Computed values

compound & symmetry & case & functional & result & measured \\
\hline
U2PN2 & P-3m1 & - & LDA & DOS within ~0.2 eV of EF 1.842 states/eV per atom; spin polarisation of the electronic states near the Fermi level 31.13 %; maximum local spin moment 0.426 μB & ordered moment = 1.7 μB (for U, 4 K, neutron diffraction) \\
La3Al2Sn2 (1 0 0) & Immm & slab thickness = 6.6 Å & r2SCAN & DOS within ~0.2 eV of EF 0.894 states/eV per atom & - \\
AuSn2Sb (11-20) & R-3m & slab thickness = 8.4 Å & PBEsol & DOS within ~0.2 eV of EF 0.474 states/eV per atom & - \\
GaSn2Sb & I-42d & (110) surface, 6.7 Å film & r2SCAN & DOS within ~0.2 eV of EF 0.230 states/eV per atom & - \\
ScNi2Al2 & P4/nmm & (100) surface, 3.8 Å film & HSE06 & DOS within ~0.2 eV of EF 0.490 states/eV per atom & - \\
Mg3Hf2 (11-20) & R-3m & slab thickness = 9.5 Å & PBEsol & DOS within ~0.2 eV of EF 0.772 states/eV per atom & - \\
V4Rh (0 1 0) & C2/m & slab thickness = 8.3 Å & PBEsol & DOS within ~0.2 eV of EF 1.192 states/eV per atom & - \\
Al & - & (10-11)-cut slab, approx. thickness 11 Å, Co instead of the outermost Al & WC & DOS within ~0.2 eV of EF 0.485 states/eV per atom & - \\